Computed values

At the DFT (PBE) level, rhombohedral germanium(II) selenide in No. 160 ((0001) in-plane biaxial strain of +2%) shows a cell volume per atom of 24 Å³/atom. Measurements on unstrained GeSe (Pnma) find a volume of 22.91 Å³/atom (diffraction). According to revPBE+D3(BJ), cadmium dichloride in No. 166 (+3% biaxial strain in (0001), no Poisson relaxation) has a CBM effective mass of 0.39 mₑ. According to DFT-LDA, fcc elemental antimony has a cell volume per atom of 26 Å³/atom. Experimentally, it has a volume of 24.49 Å³/atom (diffraction). At the HSEsol level, rock-salt scandium(III) nitride in No. 225 shows a calculated smallest valence-to-conduction band gap at the same k-point of 1.944 eV. Experimentally, it has a smallest direct gap of 2.1 eV (rock-salt). At the DFT (PBEsol) level, RuTiSr2O6 in No. 87 ((001) in-plane biaxial strain of -0.8%) shows an E_strain of 1.901 meV/atom and an avg. in-plane stress (+ = tension) of -2.844 GPa. According to r2SCAN meta-GGA, SrPbTi2O6 in P4/mmm (-1% biaxial strain in the (001) plane) has a calculated smallest valence-to-conduction band gap at the same k-point of 2.443 eV. According to DFT (PBE), CoCaO2 in No. 123 has a density of 4.643 g cm⁻³, an avg. NN distance rNN of 2.053 Å, an a-axis length of 3.809 Å, a lattice parameter c of 3.230 Å and a ⟨d⟩ from the Co site to its 4 NNs of 1.904 Å. According to HSE06@PBE, In2AlGaP4 in P3m1 has a calculated band gap of 1.7 eV. Experimentally, Al0.25Ga0.25In0.5P (alloy, F-43m) has a band gap of 2.25 eV (disordered alloy, at direct-indirect crossover composition). At the r2SCAN meta-GGA level, ZrNb2TaSi8 in C222 (+3.6% biaxial strain in the (001) plane, other dimensions held) shows an electronic DOS in a window of about ±0.4 eV centered on the Fermi energy of 0.308 states/eV per atom, an E_strain of 54.67 meV/atom and an avg. in-plane stress (+ = tension) of 14.81 GPa. According to rev-vdW-DF2, NiMnAs2S6 in No. 5 has a formation energy per atom of -0.3 eV/atom. According to r2SCAN meta-GGA, Mg2In2O5 in P63/mmc (+2% biaxial strain in the (11-20) plane, other dimensions held) has an avg. NN distance rNN of 2.045 Å, a shortest center-to-vertex distance in the In coordination polyhedron of 2.009 Å and a maximum first-shell bond length around indium of 2.295 Å. According to DFT (PBEsol), 24R-SiC in R3m has an a-axis length of 3.081 Å, a lattice parameter c of 60.45 Å, a density of 3.216 g cm⁻³, an avg. NN distance rNN of 1.887 Å, a shortest center-to-vertex distance in the C coordination polyhedron of 1.886 Å and a maximum first-shell bond length around carbon of 1.894 Å. Measurements on it find a = 3.08, c = 68 Å (27R). Measurements on SiC (phase not stated) find a density of 3.217 g/cm³ (298 K).